Within r²SCAN+D3(BJ)-ATM, β-NNbO is found to have a cell volume per atom of 10.7 A^3/atom. Measurements on it find a volume of 10.65 Å³/atom (diffraction).
Within rev-vdW-DF2, Nb3Se2Te4 (P3m1) is found to have a cell volume per atom of 26.7 A^3/atom.
Within r2SCAN meta-GGA, CuGa3As2Te2 (P-4m2) (-0.5% biaxial strain in the (110) plane) is found to have a cell volume per atom of 24.8 A^3/atom.
Within r2SCAN meta-GGA, Ag2LuSe6Sr2Y (Cm) is found to have a cell volume per atom of 25.9 A^3/atom.